When Zr<sub>6</sub>CN<sub>5</sub> (#12) (+1% biaxial strain in the (010) plane) is calculated with DFT (PBE), the average volume per atom is 12.5 Å3/atom.

When MgNb<sub>2</sub>S<sub>6</sub> (#136) is calculated with DFT (PBE), the average volume per atom is 21.5 Å3/atom.

We ran PET-OMAD-S (machine-learned potential) on WAg (#65) (at 2.5 GPa) and found that its average volume per atom is 15.8 Å3/atom.

When BiSbTe3 (R-3m) is calculated with PET-OMAD-S+D3(BJ) (machine-learned potential), the average volume per atom is 30.6 Å3/atom.

We ran PBE+U on Lu<sub>2</sub>Mn<sub>3</sub>Sb<sub>3</sub>O<sub>14</sub> (#12) and found that its average volume per atom is 12.2 Å3/atom.

When W<sub>2</sub>As<sub>3</sub> (#12) is calculated with rSCAN, the average volume per atom is 17.4 Å3/atom.

We ran r2SCAN meta-GGA on ordered Mg<sub>2</sub>Ge<sub>0.5</sub>Si<sub>0.5</sub>O<sub>4</sub> (#156) and found that its average volume per atom is 10.7 Å3/atom.

When Cs2LiYCl6 (Fm-3m) (at 4 GPa) is calculated with DFT (PBE), the average volume per atom is 26.0 Å3/atom. In experiments on Cs2LiYCl6 (Fm-3m) at ambient pressure, the volume is 28.82 Å³/atom (diffraction).

We ran DFT (PBEsol) on Mg<sub>14</sub>SnSb (#38) (-1.2% biaxial strain in the (001) plane) and found that its average volume per atom is 22.4 Å3/atom.

We ran PET-OMat-S (machine-learned potential) on InAlN2 (P3m1) and found that its average volume per atom is 13.3 Å3/atom.

When Rb<sub>2</sub>LiRhCl<sub>6</sub> (#164) is calculated with DFT (PBEsol), the average volume per atom is 25.1 Å3/atom.

When Sn2GeSeTe2 (P3m1) is calculated with PET-OMat-S (machine-learned potential), the average volume per atom is 30.0 Å3/atom.

When SrPbTi<sub>2</sub>O<sub>6</sub> (#121) is calculated with MACE-MPA-0 (machine-learned potential), the average volume per atom is 12.4 Å3/atom.

When Al<sub>3</sub>B<sub>5</sub>N<sub>8</sub> (#44) is calculated with PBE+D3(BJ), the average volume per atom is 10.4 Å3/atom.

When In2AlP2As (P3m1) is calculated with PET-OMat-S (machine-learned potential), the average volume per atom is 25.4 Å3/atom.

When rhombohedral BaTiO<sub>3</sub> (-1% uniaxial strain along [0001]) is calculated with DFT (PBE), the average volume per atom is 13.4 Å3/atom. When unstrained BaTiO3 (R3m) is measured, the volume is 12.84 Å³/atom (diffraction).